DFT results

In experiments on BaS (Fm-3m), the volume is 32.58 Å³/atom (diffraction). Calculations on rock-salt barium sulfide (Fm-3m, no. 225) with HSEsol yield a cell volume per atom of 31.9 Å³ per atom.

With HSE06, we obtain for YNaTe2 (R-3m, no. 166) a theoretical lowest direct bandgap of 2.98 eV.

With r2SCAN, we obtain for NbAuAl (P63/mmc) a cell volume per atom of 16.7 Å³ per atom.

With PBEsol, we obtain for OsMoTa2 (Fm-3m, no. 225) a net magnetization of 0.00 μB/atom.

With PBEsol+DMFT at 600 K with a fixed double counting, we obtain for Ir4Cu3CaO12 (Im-3, no. 204) (double counting: fixed, kelvin: 600) a relative DMFT spectral weight of the magnetic ions at the poorer gap edge (taken as 0 for no gap or a gap set by a wide band) of 0.0 %.

With PBE, we obtain for Nb5Te4 (I4/m, no. 87) a density of 8.10 g/cc, an energy relative to the most stable decomposition products of 4 meV per atom, a cohesion energy of 5.32 eV atom⁻¹ and a density of states at the Fermi level of 0.61 per eV per atom.

With r2SCAN+rVV10, we obtain for Tl3FeF6 (P21/c) a net magnetization of 0.00 μB/atom.

Measurements on K2B6O10 (phase not stated) find a formation enthalpy of -1107.4 kcal/mol (polycrystal, 298 K, solution calorimetry). Calculations on potassium triborate (C2/c, no. 15) with r2SCAN+rVV10 yield a formation energy per atom of -2.59 eV atom⁻¹.

With r2SCAN, we obtain for ordered Ga0.5Al1.5Te3 (P1, no. 1) a formation energy per atom of -0.51 eV atom⁻¹.

With r2SCAN+rVV10, we obtain for AgBiOI2 (P21/m) a net magnetization of 0.00 μB/atom.

With HSE06, we obtain for LiNb(BO3)2 (R-3) a cell volume per atom of 9.9 Å³ per atom.

With r2SCAN+U, we obtain for MgNiO2HF (Pmmn, no. 59) a largest atomic magnetic moment of 1.68 μB, a μ0M of 0.00 T and an energy by which FM order is favored over the best competing order of -37 meV per magnetic atom.

With r2SCAN+rVV10, we obtain for BiRa2O3I (P4/nmm, no. 129) a density of 8.02 g/cc, an energy relative to the most stable decomposition products of 35 meV per atom and a cohesion energy of 4.43 eV atom⁻¹.

Calculations on VTiMgO4 (P4122, no. 91) with r2SCAN+rVV10 yield a largest atomic magnetic moment of 1.87 μB, a μ0M of 0.00 T and an energy by which FM order is favored over the best competing order of -126.4 meV per magnetic atom.

With PBEsol, we obtain for BaNi2Ge2 (C2/m) a PBEsol (∂P/∂T)_V at 300 K of 2.30 MPa/K.

With r2SCAN, we obtain for ZnMn2B2O6 (P21212, no. 18) an E(lowest non-altermagnetic order) − E(lowest altermagnetic order) of 0.7 meV per magnetic atom, an average AM spin splitting of 0.058 eV and a largest altermagnetic splitting between spin-up and spin-down bands of 0.29 eV.

Calculations on molybdenum tetraphosphide (C2/c, no. 15) with r2SCAN+rVV10 yield a formation energy per atom of -0.41 eV atom⁻¹.

Calculations on ordered Hf0.25Ti0.75O2 (P-4m2, no. 115) with HSE06 yield a net magnetization of 0.00 μB/atom.

With r2SCAN, we obtain for TcOsSrKO6 (F-43m, no. 216) a net magnetization of 0.00 μB/atom.

With r2SCAN+D4, we obtain for SiH2Br2 (P21/m, no. 11) a theoretical E_gap of 5.03 eV.

With r2SCAN, we obtain for TaAgSe3 (Cmcm, no. 63) a density of 8.17 g/cc, an energy relative to the most stable decomposition products of 41 meV per atom and a density of states at the Fermi level of 0.03 per eV per atom.

With r2SCAN, we obtain for silver trifluoride (Fd-3m, no. 227) a largest atomic magnetic moment of 0.27 μB, a μ0M of 0.00 T, a Fermi-level spin polarization magnitude of 0.0 % and an energy by which FM order is favored over the best competing order of -5 meV per magnetic atom.

Calculations on WNiCa2O6 (R3, no. 146) with r2SCAN+U yield a density of 6.01 g/cc.

With HSE06, we obtain for calcium ferrite (Cmc21, no. 36) a cell volume per atom of 13.4 Å³ per atom.

With r2SCAN, we obtain for Sc2Cm4O9 (C2/m, no. 12) a cell volume per atom of 14.0 Å³ per atom.

With r2SCAN+U, we obtain for Na2TiO3 (C2/m) a cell volume per atom of 10.9 Å³ per atom.

With the learned potential PET-MAD, at its own relaxed structure and not DFT's, we obtain for Al4Rh4Y (I4/mmm, no. 139) a V0 (MLIP-relaxed structure) of 15.92 Å³ per atom, a MLIP formation energy (MLIP-relaxed structures) of -1.030 eV atom⁻¹ and a machine-learned force field energy above the hull of competing phases at MLFF-optimised geometries of 68 meV per atom.

With PBE, we obtain for RbTl2VS4 (I-42m) a density of 4.71 g/cc, an energy relative to the most stable decomposition products of 7 meV per atom and a cohesion energy of 3.61 eV atom⁻¹.

Calculations on CsMn4F12 (R3) with PBE yield a density of 3.21 g/cc and a cohesion energy of 4.31 eV atom⁻¹.

Calculations on Mn6ZnSiC2 (Fm-3m) with r2SCAN yield a largest atomic magnetic moment of 2.92 μB, a μ0M of 0.00 T, a Fermi-level spin polarization magnitude of 0.0 % and an energy by which FM order is favored over the best competing order of -45.6 meV per magnetic atom.

Calculations on Y2RbAsS2 (P-3m1, no. 164) with HSE06 yield a theoretical E_gap of 1.36 eV.

With r2SCAN, we obtain for Be2LaH7 (Cm, no. 8) a cell volume per atom of 8.7 Å³ per atom.